DFT results

BaAgBi (P63/mmc) was studied in DFT-r2SCAN, where its lattice constant a equals 4.984 Å and its lattice constant c equals 9.353 Å. As measured, it has a = 4.942, c = 9.125 Å (293 K, diffraction).
Within DFT-PBEsol, ZrSi2 (Cmcm) is found to have a density of states within about 0.2 eV of the Fermi level of 0.223 states/eV per atom.
The (110) surface plane of B2 SiRu (t_film = 10.3 Å) was studied in revPBE, where its work function equals 4.81 eV.
Within DFT (LDA), substitutional W on the Re site in hexagonal ReB2 (substituted fraction x = 1/8) is found to have a density of states within about 0.4 eV of the Fermi level of 0.226 states/eV per atom.
Substitutional As on the Se site (site 3 of 7) in Mo4SSe7 (P3m1) (substituted fraction x = 1/21) was studied in DFT (LDA), where its calculated widest gap near the Fermi level equals 0.353 eV and its calculated gap between filled and empty levels equals 0.000 eV.
Within DFT-PBE, a neutral N vacancy (site 2 of 6) in Sc2InAl3N6 (Amm2) (supercell size: 24 atoms) is found to have a calculated widest gap near the Fermi level of 0.803 eV and a calculated gap between filled and empty levels of 0.000 eV.
The (11-20) surface plane of InAlN2 (P3m1) (t_film = 5.0 Å) was studied in DFT-PBEsol, where its electron affinity equals 4.53 eV.
A neutral Rh vacancy in L12 TiRh3 (32-atom cell, Ti-rich growth conditions) was studied in DFT-r2SCAN, where its defect formation energy equals 1.81 eV.
TaNbV2O10 (Pm) was studied in AM05 (remark: doubtful: it includes the strain energy of another functional's geometry), where its energy of mixing from Ta3NbO10 and NbV3O10 in the Pm structure equals 14.80 meV/atom.
Within DFT-PBE, a neutral Si vacancy (site 2 of 3) in V2Si3C5 (P3m1) (supercell size: 40 atoms) is found to have a mean outward shift of the defect site's first shell of neighbours of 0.245 Å and a largest shift of a host atom of 0.269 Å.
Within DFT-PBEsol, substitutional In on the Si site in Zr3Cu4Si2 (P31m) (substituted fraction x = 1/6) is found to have a density of states within about 0.4 eV of the Fermi level of 0.434 states/eV per atom.
The (100) surface plane of Sr2Ca2SiGe (Pmn21) (t_film = 4.9 Å) was studied in DFT-PBEsol, where its surface energy equals 0.59 J/m2.